| compound | space group | system | method | result | experimental value |
|---|---|---|---|---|---|
| barium lead niobium oxide BaPbNb₂O₆ | P4mm | +2% biaxial strain in the (001) plane | DFT (PBEsol) | lattice parameter a 5.868 angstrom; lattice parameter c 4.016 angstrom; density ρ 7.521 g/cm3; mean distance to the closest neighbouring atom 2.179 angstrom; shortest Nb–X distance (X in the first shell) 1.997 angstrom; d_max from Nb to its first coordination shell 2.075 angstrom | - |
| barium rhenium oxide BaReO₃ | P6₃mc | +1% biaxial strain in the (0001) plane | DFT (PBEsol) | lattice parameter a 5.799 angstrom; lattice parameter c 5.355 angstrom; density ρ 7.913 g/cm3; mean distance to the closest neighbouring atom 2.155 angstrom; shortest Re–X distance (X in the first shell) 2.011 angstrom; d_max from Re to its first coordination shell 2.028 angstrom | - |
| YTiGe | P4/nmm | - | DFT (PBEsol) | lattice parameter a 4.011 angstrom; lattice parameter c 7.584 angstrom; density ρ 5.699 g/cm3; mean distance to the closest neighbouring atom 2.796 angstrom; shortest Ge–X distance (X in the first shell) 2.727 angstrom; d_max from Ge to its first coordination shell 3.132 angstrom | a = 4.049, c = 7.63 Å (diffraction) |
| YBa2Cu3O7 | Pmmm | -3% biaxial strain in the (010) plane | DFT (PBEsol) | lattice parameter a 3.674 angstrom; cell length b 3.969 angstrom; lattice parameter c 11.16 angstrom; density ρ 6.802 g/cm3; mean distance to the closest neighbouring atom 2.054 angstrom; shortest Y–X distance (X in the first shell) 2.324 angstrom | YBa2Cu3O7 (Pmmm): a = 3.819, b = 3.883, c = 11.669 Å (295 K, on the paper's own axes); unstrained YBa2Cu3O7 (Pmmm): density = 6.38 g/cm³ (X-ray density) |
| Co-Ag compound CoAg | P6̄m2 | - | DFT (PBE) | lattice parameter a 2.709 angstrom; lattice parameter c 4.593 angstrom; density ρ 9.489 g/cm3; mean distance to the closest neighbouring atom 2.709 angstrom | - |
| MgZn3O4 | Cc | - | r2SCAN meta-GGA | lattice parameter a 10.38 angstrom; cell length b 6.490 angstrom; lattice parameter c 5.632 angstrom; density ρ 4.981 g/cm3; mean distance to the closest neighbouring atom 1.968 angstrom; lattice parameter β (conventional cell) 90.01 degrees | - |
| NbSnSe2Te2 | P2/m | -3% biaxial strain in the (001) plane | PBE+D3(BJ) | lattice parameter a 5.933 angstrom; cell length b 3.564 angstrom; lattice parameter c 7.179 angstrom; density ρ 6.836 g/cm3; mean distance to the closest neighbouring atom 2.679 angstrom; shortest Te–X distance (X in the first shell) 2.789 angstrom | - |
| 1T-niobium(IV) telluride | P3̄m1 | - | PBE+D3(BJ) | lattice parameter a 3.632 angstrom; lattice parameter c 6.574 angstrom; density ρ 7.696 g/cm3; mean distance to the closest neighbouring atom 2.788 angstrom | NbTe2 (P-3m1): a = 3.66 Å (nanostructure); NbTe2 (hexagonal): density = 7.6 g/cm³ (298 K) |
| V₅C₂N₃ | R3̄m | at 8 GPa | DFT (PBEsol) | lattice parameter a 2.868 angstrom; lattice parameter c 35.37 angstrom; density ρ 6.342 g/cm3; mean distance to the closest neighbouring atom 2.017 angstrom | - |
| Ni2Cu3Al5 | P4/mmm | - | DFT (PBE) | lattice parameter a 2.942 angstrom; lattice parameter c 14.84 angstrom; density ρ 5.727 g/cm3; mean distance to the closest neighbouring atom 2.536 angstrom; shortest Al–X distance (X in the first shell) 2.500 angstrom; d_max from Al to its first coordination shell 3.077 angstrom | - |
| magnesium gallium aluminum oxide Mg₂GaAl₃O₈ | Cm | +1.5% uniaxial strain along [010] | DFT (PBEsol) | lattice parameter a 16.85 angstrom; cell length b 3.160 angstrom; lattice parameter c 5.346 angstrom; density ρ 3.843 g/cm3; mean distance to the closest neighbouring atom 1.903 angstrom; shortest Al–X distance (X in the first shell) 1.762 angstrom | - |
| hafnium zirconium titanium oxide HfZrTi₂O₈ | C222 | +2% uniaxial strain along [010] | DFT (PBEsol) | lattice parameter a 5.456 angstrom; cell length b 10.29 angstrom; lattice parameter c 5.457 angstrom; density ρ 5.350 g/cm3; mean distance to the closest neighbouring atom 1.983 angstrom; shortest O–X distance (X in the first shell) 1.970 angstrom | - |